First-principles data

NiMnP2O7 [C2]
functional: r2SCAN+U
density: 3.97 g/cm³
energy above competing phases: 0 meV/atom

CrP2O7 [P-1]
functional: r2SCAN+U
largest atomic moment: 1.74 μB
magnetisation: 0.18 T
lead of parallel spins over the best other order: 10 meV per magnetic atom

Gd2Si2O7 [Pnma]
functional: DFT-HSE06
calculated least direct gap: 6.87 eV

ZrFeSi [Pnma]
functional: DFT-r2SCAN
bulk modulus: 152 GPa

Ga4GeSb2Se [I-42m]
functional: HSE06 with spin-orbit coupling
band gap by HSE06 with spin-orbit coupling: 0.52 eV
inversion energy by HSE06 (negative if inverted): 0.59 eV

Y2Ru3Ge5 [Ibam]
functional: DFT-r2SCAN
volume: 17.5 Å³ per atom

CuGa5S8 [C2]
functional: Boltzmann equation in r2SCAN
share of the lattice thermal conductivity that is tunnelling between modes in r2SCAN at 300 K: 0.99 %
ratio of the best direction's lattice thermal conductivity to the worst's at 300 K by the Boltzmann equation in r2SCAN: 1.27
lattice thermal conductivity in its worst direction at 300 K by the Boltzmann equation in r2SCAN: 9.71 W/(m K)
mean width of the phonons, as a share of their frequency, in r2SCAN at 300 K: 1.0 %
mean lattice thermal conductivity at 300 K by the Boltzmann equation in r2SCAN: 10.65 W/(m K)

BeGa2O4 (100) surface [Pnma]
functional: r2SCAN+U
surface energy: 1.64 J/m²

RbCr3S5 [C2/m], gap: own, wavelength: 365, period: 100, width: 30, height: 150
functional: Meep, on r2SCAN
wire-grid extinction ratio at 365 nm: 17.8 dB
wire-grid transmittance at 365 nm: 70 %

MgV2O6 [P-1]
functional: r2SCAN+U
volume: 11.2 Å³ per atom
expt.: MgV2O6 (C2/m): volume = 11.28 Å³/atom (diffraction)

HgCd2S3 [Cc]
functional: perturbation theory (r2SCAN)
electronic permittivity, as AMSET was given it: 6.5

MnSn3 [P-1]
functional: DFT-r2SCAN
density: 7.05 g/cm³
energy above competing phases: 127 meV/atom
cohesive energy: 3.15 eV/atom
states at Fermi level: 0.48 per eV per atom

CNAS (Ca3Al3NbSi2O14)
functional: DFT-r2SCAN
formation energy: -3.27 eV per atom

PaAs [Fm-3m]
functional: PBEsol with the coupling to phonons
Sommerfeld coefficient γ: 6.30 mJ/(mol K²)

UIrSi [Pnma]
functional: Meep, on r2SCAN
wire-grid extinction ratio at 193 nm: 23.1 dB
wire-grid transmittance at 193 nm: 30 %

langasite-type Ca3Ga2Ge4O14
functional: DFT-HSE06
calculated band gap: 4.65 eV